| compound | space group | case | experiment | method | formation energy [eV atom⁻¹] |
|---|---|---|---|---|---|
| Ba₂Lu₆S₁₁ (barium lutetium sulfide) | C2/m | - | - | r²SCAN+rVV10 | -2.40 |
| KNb(PO₄)₂ | C2/m | - | - | r2SCAN | -2.60 |
| trivanadium heptaoxide (V₃O₇) | C2 | - | V3O7 (C2/c): formation enthalpy = -2327.9 kJ/mol, or -2.4127 eV/atom (298 K) | r2SCAN | -2.45 |
| NaSc2NbO6 | R3 | - | - | r²SCANh | -3.30 |
| CuBrCl | P2₁ | - | - | r²SCAN+rVV10 | -0.58 |
| CaAs₂O₆ | Fddd | no spin | - | r²SCAN+rVV10 | -1.94 |
| SrPdSi (strontium palladium silicide) | P2₁3 | - | - | r2SCAN | -0.81 |
| GaSBr | Pca21 | - | - | PBE | -0.77 |
| (PBrCl2)(PCl5) | P1 | - | - | r²SCAN+D4 | -0.73 |
| KLi₂WO₃F₃ | R3 | - | - | r²SCAN+rVV10 | -2.77 |
| CrTi₂O₆ (chromium titanium oxide) | P4₂/mnm | - | - | r²SCAN+U | -2.84 |
| Rb₂BaHfO₄ (rubidium barium hafnium oxide) | P2/c | - | - | r2SCAN | -2.68 |
| Ba2ScUO6 | Fm-3m | - | - | r²SCAN+U | -3.61 |
| LiAl(CO₃)₂ | R3̄ | - | - | r2SCAN | -2.10 |
| CsAg₃Te₂ (cesium silver telluride) | P3̄m1 | - | - | r2SCAN | -0.44 |
| BaGeS3 | P21/c | - | - | r²SCAN+rVV10 | -1.32 |
| MgBe₂TeO₆ | R3̄ | - | - | r2SCAN | -2.20 |
| Ca₃CdPb₂ intermetallic | Cmmm | - | - | PBE | -0.49 |
| Y₂Cu₂O₅ (yttrium copper oxide) | C2/c | - | Y2Cu2O5 (Pna21): formation enthalpy = -2210 kJ/mol, or -2.545 eV/atom (powder, 298.15 K) | r2SCAN | -2.41 |
| BaV₂Sb₂ (barium vanadium antimonide) | I4/mmm | no spin | - | r²SCAN+rVV10 | -0.44 |
| cesium hexafluorostannate(IV) (Cs₂SnF₆) | P3̄m1 | - | - | PBE | -2.75 |
| Rb₂Pd₃Te₄ (rubidium palladium telluride) | R3̄m | - | - | r2SCAN | -0.72 |
| Na2CrCl4 | C2/m | - | - | r²SCAN+rVV10 | -1.84 |
| Na3GdCl6 | P21/c | - | - | r²SCAN+rVV10 | -2.34 |
| Na₅N₈ (sodium nitride) | I4/mmm | - | - | r2SCAN | -0.11 |
| CuZnMn3O8 | Cm | - | - | PBE | -1.47 |
| Ag(OH)F | Cc | - | - | r2SCAN | -0.93 |
| CaCuGa | Pnma | - | - | r2SCAN | -0.38 |
| Ba₂CuAlS₄ (barium copper aluminum sulfide) | Fddd | - | - | HSE06 | -1.63 |
| BaY₃H₆ (barium yttrium hydride) | P4mm | - | - | r2SCAN | -0.67 |
| double perovskite Ba₂InSbO₆ | - | - | - | r²SCANh | -2.42 |
| MoAlSi | P3112 | - | - | r2SCAN | -0.41 |